First-principles data

- cubic perovskite strontium ferrate(IV): DFT-HSE06 (remark: the magnetic order is undecided) maximum atomic magnetic moment μ$_{max}$ 3.52 Bohr magnetons, μ_0M_s 0.83 T, ferromagnetic stabilization energy relative to the lowest competing magnetic order 8 meV per magnetic atom; vs experiment: ordered moment 2.7 μB (cubic perovskite, for Fe, 77 K, stoichiometric, helical order), saturation moment per atom 0.7 μB (in a saturating field, 4 K, pulsed-field magnetization along [111])
- olivine ferric phosphate (Pnma, no. 62): r2SCAN+U maximum atomic magnetic moment μ$_{max}$ 3.97 Bohr magnetons, μ_0M_s 0.00 T, ferromagnetic stabilization energy relative to the lowest competing magnetic order -56.3 meV per magnetic atom; vs experiment: ordered moment 4.15 μB (for Fe, at 2 K, by neutron diffraction, on a powder)
- Ag$_{2}$Mn$_{2}$Fe(PO$_{4}$)$_{3}$ (C2, no. 5): r2SCAN+U maximum atomic magnetic moment μ$_{max}$ 4.32 Bohr magnetons, μ_0M_s 0.25 T, ferromagnetic stabilization energy relative to the lowest competing magnetic order -14 meV per magnetic atom
- Th2Zn17-type Sm$_{2}$Fe$_{15}$Al$_{2}$: DFT-r2SCAN (remark: 4f moments left out) maximum atomic magnetic moment μ$_{max}$ 2.81 Bohr magnetons, μ_0M_s 1.59 T, absolute spin polarisation at the Fermi level 51 %, ferromagnetic stabilization energy relative to the lowest competing magnetic order 105 meV per magnetic atom
- lithium manganese nitride (LiMn$_{4}$N$_{4}$) (I4/m, no. 87): DFT-r2SCAN maximum atomic magnetic moment μ$_{max}$ 2.71 Bohr magnetons, μ_0M_s 0.00 T, absolute spin polarisation at the Fermi level 0.00 %, ferromagnetic stabilization energy relative to the lowest competing magnetic order -284 meV per magnetic atom
- U2N3 (P-3m1): DFT-r2SCAN maximum atomic magnetic moment μ$_{max}$ 1.25 Bohr magnetons, μ_0M_s 0.51 T, absolute spin polarisation at the Fermi level 100 %, ferromagnetic stabilization energy relative to the lowest competing magnetic order 102 meV per magnetic atom
- intermetallic Mn$_{24}$Co$_{5}$ (C2, no. 5): DFT-r2SCAN maximum atomic magnetic moment μ$_{max}$ 3.58 Bohr magnetons, μ_0M_s 0.00 T, absolute spin polarisation at the Fermi level 0.00 %
- KO2 (C2/c): DFT-r2SCAN (remark: the magnetic order is undecided) maximum atomic magnetic moment μ$_{max}$ 0.32 Bohr magnetons, μ_0M_s 0.20 T, ferromagnetic stabilization energy relative to the lowest competing magnetic order 0.0 meV per magnetic atom
- lanthanum magnesium molybdenum oxide (La$_{4}$MgMo$_{2}$O$_{12}$) (R$\bar{3}$, no. 148): r2SCAN+U maximum atomic magnetic moment μ$_{max}$ 0.53 Bohr magnetons, μ_0M_s 0.00 T, ferromagnetic stabilization energy relative to the lowest competing magnetic order -4.8 meV per magnetic atom
- Mn6FeZnN2 (P4/mmm): DFT-r2SCAN (remark: the magnetic order is undecided) maximum atomic magnetic moment μ$_{max}$ 3.09 Bohr magnetons, μ_0M_s 1.59 T, absolute spin polarisation at the Fermi level 13 %, ferromagnetic stabilization energy relative to the lowest competing magnetic order -13 meV per magnetic atom
- KFe$_{2}$GeN (Cmcm, no. 63): DFT-r2SCAN maximum atomic magnetic moment μ$_{max}$ 2.40 Bohr magnetons, μ_0M_s 0.00 T, absolute spin polarisation at the Fermi level 0.00 %, ferromagnetic stabilization energy relative to the lowest competing magnetic order -223 meV per magnetic atom
- discandium carbide (Sc$_{2}$C) (P$\bar{3}$m1, no. 164): DFT-r2SCAN maximum atomic magnetic moment μ$_{max}$ 0.10 Bohr magnetons, μ_0M_s 0.00 T, absolute spin polarisation at the Fermi level 0.00 %, ferromagnetic stabilization energy relative to the lowest competing magnetic order -26 meV per magnetic atom
- calcium antimonide (Ca$_{5}$Sb$_{3}$) (P6$_{3}$/mcm, no. 193): DFT-PBEsol (remark: the magnetic order is undecided) maximum atomic magnetic moment μ$_{max}$ 0.05 Bohr magnetons, μ_0M_s 0.03 T, absolute spin polarisation at the Fermi level 23 %
- KFe2Al3Si2O10(OH)2 (P1): DFT-r2SCAN maximum atomic magnetic moment μ$_{max}$ 3.42 Bohr magnetons, μ_0M_s 0.00 T, ferromagnetic stabilization energy relative to the lowest competing magnetic order -5 meV per magnetic atom
- trirutile LiFe$_{2}$F$_{6}$ (P4$_{2}$nm, no. 102): r2SCAN+U maximum atomic magnetic moment μ$_{max}$ 4.08 Bohr magnetons, μ_0M_s 0.00 T, ferromagnetic stabilization energy relative to the lowest competing magnetic order -36 meV per magnetic atom
- ZnW2O6 (Pmn21): r2SCAN+U maximum atomic magnetic moment μ$_{max}$ 0.41 Bohr magnetons, μ_0M_s 0.00 T, ferromagnetic stabilization energy relative to the lowest competing magnetic order -35 meV per magnetic atom
- antipovite (Cu$_{5}$O$_{2}$(PO$_{4}$)$_{2}$): r2SCAN+U maximum atomic magnetic moment μ$_{max}$ 0.70 Bohr magnetons, μ_0M_s 0.00 T, ferromagnetic stabilization energy relative to the lowest competing magnetic order -15.8 meV per magnetic atom
- mu-Mo$_{6}$Fe$_{7}$: DFT-r2SCAN maximum atomic magnetic moment μ$_{max}$ 2.71 Bohr magnetons, μ_0M_s 0.00 T, absolute spin polarisation at the Fermi level 0.00 %, ferromagnetic stabilization energy relative to the lowest competing magnetic order -25 meV per magnetic atom
- olivine Mn$_{2}$GeS$_{4}$: DFT-r2SCAN maximum atomic magnetic moment μ$_{max}$ 4.34 Bohr magnetons, μ_0M_s 0.00 T, ferromagnetic stabilization energy relative to the lowest competing magnetic order -65 meV per magnetic atom; vs experiment: ordered moment 4.7 μB (orthorhombic, for Mn, 4.2 K)
- intermetallic Zr$_{2}$Ni$_{17}$ (R$\bar{3}$m, no. 166): DFT-r2SCAN maximum atomic magnetic moment μ$_{max}$ 0.60 Bohr magnetons, μ_0M_s 0.38 T, absolute spin polarisation at the Fermi level 63 %, ferromagnetic stabilization energy relative to the lowest competing magnetic order 24 meV per magnetic atom
- barium yttrium manganese oxide (Ba$_{5}$Y$_{8}$Mn$_{4}$O$_{21}$) (I4/m, no. 87): DFT-r2SCAN maximum atomic magnetic moment μ$_{max}$ 3.86 Bohr magnetons, μ_0M_s 0.00 T, ferromagnetic stabilization energy relative to the lowest competing magnetic order -8 meV per magnetic atom
- chromium uranate (CrUO$_{4}$) (Pbcn, no. 60): r2SCAN+U maximum atomic magnetic moment μ$_{max}$ 2.39 Bohr magnetons, μ_0M_s 0.64 T, ferromagnetic stabilization energy relative to the lowest competing magnetic order 4 meV per magnetic atom
- Fe3Rh (P-6m2): DFT-r2SCAN maximum atomic magnetic moment μ$_{max}$ 3.05 Bohr magnetons, μ_0M_s 0.00 T, absolute spin polarisation at the Fermi level 0.00 %, ferromagnetic stabilization energy relative to the lowest competing magnetic order -57 meV per magnetic atom; vs experiment: Fe0.75Rh0.25 (alloy): saturation moment per atom 2.39 μB (0 K)
- hexagonal Laves phase FeBe$_{2}$: DFT-r2SCAN maximum atomic magnetic moment μ$_{max}$ 2.39 Bohr magnetons, μ_0M_s 0.96 T, absolute spin polarisation at the Fermi level 2 %, ferromagnetic stabilization energy relative to the lowest competing magnetic order 122 meV per magnetic atom; vs experiment: net moment 0.647 μB/atom (at 5 K, by magnetisation measurements)
- intermetallic MnOs (P$\bar{6}$m2, no. 187): DFT-r2SCAN maximum atomic magnetic moment μ$_{max}$ 3.30 Bohr magnetons, μ_0M_s 0.00 T, absolute spin polarisation at the Fermi level 0.00 %, ferromagnetic stabilization energy relative to the lowest competing magnetic order -281 meV per magnetic atom
- intermetallic MnPt$_{5}$ (Cmmm, no. 65): DFT-r2SCAN maximum atomic magnetic moment μ$_{max}$ 4.09 Bohr magnetons, μ_0M_s 0.67 T, absolute spin polarisation at the Fermi level 23 %, ferromagnetic stabilization energy relative to the lowest competing magnetic order 4.6 meV per magnetic atom
- Pd2MnSn (Fm-3m): DFT-r2SCAN maximum atomic magnetic moment μ$_{max}$ 4.21 Bohr magnetons, μ_0M_s 0.78 T, absolute spin polarisation at the Fermi level 10 %; vs experiment: ordered moment 4.2 μB (for Mn), saturation moment per atom 1.05 μB (ground state)
- NiAs-type TiSb (P63/mmc): DFT-r2SCAN (remark: the magnetic order is undecided) maximum atomic magnetic moment μ$_{max}$ 0.31 Bohr magnetons, μ_0M_s 0.00 T, absolute spin polarisation at the Fermi level 0.00 %, ferromagnetic stabilization energy relative to the lowest competing magnetic order -2 meV per magnetic atom
- Ca$_{2}$Pb$_{2}$CuFeO$_{6}$ (Pnc2, no. 30): r2SCAN+U maximum atomic magnetic moment μ$_{max}$ 3.86 Bohr magnetons, μ_0M_s 0.00 T, ferromagnetic stabilization energy relative to the lowest competing magnetic order -218 meV per magnetic atom
- perovskite CaMoO$_{3}$: r2SCAN+U maximum atomic magnetic moment μ$_{max}$ 1.02 Bohr magnetons, μ_0M_s 0.00 T, ferromagnetic stabilization energy relative to the lowest competing magnetic order -62 meV per magnetic atom
- praseodymium cobalt silicide (PrCoSi) (P4/nmm, no. 129): DFT-r2SCAN (remark: 4f moments left out) maximum atomic magnetic moment μ$_{max}$ 0.85 Bohr magnetons, μ_0M_s 0.00 T, absolute spin polarisation at the Fermi level 0.00 %, ferromagnetic stabilization energy relative to the lowest competing magnetic order -9 meV per magnetic atom
- TiNiSb (F-43m): DFT-r2SCAN maximum atomic magnetic moment μ$_{max}$ 0.46 Bohr magnetons, μ_0M_s 0.00 T, absolute spin polarisation at the Fermi level 0.00 %, ferromagnetic stabilization energy relative to the lowest competing magnetic order -9 meV per magnetic atom